Crystal	Space group	System	measured	Functional	Remark	Result
Ca3PCl3	Pm-3m	+3.6% shear strain between [110] and [001]	-	DFT (PBE)	-	calculated E_g 1.98 eV
Pt2SSeTe2	Pm	-	-	optB88-vdW	-	D(E) averaged from about 0.2 eV below to about 0.2 eV above E_F 0.289 states/eV per atom; shear modulus (VRH average) 31.50 GPa; E_Hill 79.32 GPa; Poisson's ratio from the Hill-averaged bulk and shear moduli 0.259; longitudinal wave velocity of the polycrystalline aggregate 3.284 km/s; transverse elastic wave velocity in the polycrystal 1.873 km/s
YAlO3	R-3c	-2% biaxial strain in the (0001) plane	-	DFT (PBE)	-	lattice strain Δd/d_0 of the (0001) planes 1.012 %
GeSi2N4	P21/m	+1% biaxial strain in the (001) plane	-	DFT (PBEsol)	doubtful	conduction-band effective mass 0.43 mₑ
Ga3As2Sb	P3m1	-	-	PET-OMAD-S (machine-learned potential)	-	shear modulus (VRH average) 34.05 GPa; E_Hill 85.05 GPa; C11 106.8 GPa; C12 33.12 GPa; C13 27.92 GPa; C33 116.8 GPa
TiSSe	-	sheet	-	optB88-vdW	doubtful	work function Φ 5.69 eV
ordered Ta0.5Nb0.5P	Imm2	Imm2 order with 17% unlike pairs	-	DFT (PBE)	-	enthalpy of formation -0.99 eV atom⁻¹
Sn2GeSiO8	Cmmm	-	-	DFT (r2SCAN)	-	conduction-band effective mass 0.25 mₑ
SnSSe	-	atomically thin sheet	-	hybrid DFT (HSE06)	-	E_vac − E_CBM 4.92 eV
Sr2Co5B4	Fmmm	-	-	DFT (PBE)	-	maximum atom-resolved spin moment 0.000 μB
ordered Ge0.1Si0.9	I-4	-	-	DFT (PBE)	-	mass density 2.608 g/cc; mean distance to the closest neighbouring atom 2.372 Å; a 8.685 Å; c-axis length 5.493 Å; average Ge-site bond length (4 nearest neighbors) 2.419 Å
HfZrCu2Si4	P4mm	-	-	PET-OMat-S (machine-learned potential)	-	C44 99.10 GPa
hawleyite (CdS)	-	+2% uniaxial strain along [111], other dimensions held	CdS (F-43m): highest zone-centre phonon = 246 cm⁻¹ (film, 4.1 nm, 100 K, in situ resonant Raman)	DFT (PBE)	without LO-TO splitting	maximum zone-center phonon frequency (no LO-TO splitting) 210 cm⁻¹
WV3O8	C2/m	-	-	DFT (PBEsol)	-	atomic volume 10.1 Å^3/atom
Na2HPO4	P21	+0.5% uniaxial strain along [010]	-	HSE06@PBE	-	calculated E_g 6.82 eV
hcp Ni	P63/mmc	-	-	CHGNet 0.3.0 (machine-learned potential)	-	energy relative to the body-centred cubic (bcc) structure -73.94 meV per atom